Simulation summary

formula & symmetry & system & functional & calculated band gap [eV] & experimental value \\
\hline
(100)-oriented orthorhombic Ni$_2$InBi surface & Pmn2$_1$ & 6.0 Å thin film & GGA-PBEsol & 0.00 & - \\
rock salt rubidium hydride & Fm$\bar{3}$m & - & HSE06@PBE & 3.88 & band gap = 4.91 eV (powder, optical transmission) \\